Q: What does MACE-MPA-0 (machine-learned potential) give for Co4GeTi (P-6m2, hexagonal)?
A: The volume is 11.9 Å³ per atom.

Q: What does MACE-MPA-0 (machine-learned potential) give for TaCo2Sn (Fm-3m) (remark: without LO-TO splitting)?
A: The highest zone-center phonon frequency is 207 cm⁻¹.

Q: What does r2SCAN give for fluorite-type PtGa2 (Fm-3m)?
A: The bulk modulus is 135 GPa.

Task: estimate the optB88-vdW result for ordered PtS1.5Se0.5 (P3m1, trigonal) (remark: doubtful).
Answer: density of states within about 0.2 eV of the Fermi level 0.101 states/eV per atom

Q: What does PBE+U give for FeMn2B2O6 (Pnnm, orthorhombic)?
A: The net magnetic moment is 0.00 μB per atom.

Task: estimate the PBEsol result for MgZnGe2O6 (R3).
Answer: mean electron effective mass 0.28 electron masses

Q: What does PBE give for ordered Ga0.5Al0.5 (R-3m, rhombohedral) (-1.5% (10-10) biaxial strain) (remark: doubtful)?
A: The energy relative to the unstrained cell is 0.909 meV/atom.

Q: What does PET-MAD-S 1.6+D3(BJ) (machine-learned potential) give for SnSiGe2 (P3m1) (remark: without LO-TO splitting)?
A: The highest zone-center phonon frequency is 390 cm⁻¹.

Q: What does HSE06@PBE give for Li6MgBr8 (lithium magnesium bromide) (Fm-3m, cubic) (at the lattice parameters of Li6MgCl8)?
A: The computed smallest direct gap is 6.122 eV.

Task: estimate the PET-OMat-S (machine-learned potential) result for YIn7N8 (yttrium indium nitride) (P4/mmm, tetragonal).
Answer: shear modulus (Hill average) 93.25 GPa, Young's modulus (Hill average) 233.2 GPa, elastic constant C11 289.4 GPa, elastic constant C12 57.32 GPa, elastic constant C13 114.1 GPa and elastic constant C33 251.2 GPa

Task: estimate the LDA result for 3R-molybdenum disulfide ((0001) plane strained biaxially by +2.25%, remaining dimensions unchanged) (remark: without LO-TO splitting).
Answer: highest zone-center phonon frequency 459 cm⁻¹
Measurements on unstrained MoS2 (P63/mmc) find a highest zone-centre phonon of 470 cm⁻¹ (300 K, infrared reflectivity).

Task: estimate the GFN1-xTB (tight binding) result for AlGa2P2As (P3m1, trigonal) (under an applied pressure of 2 GPa).
Answer: volume 21.7 Å³ per atom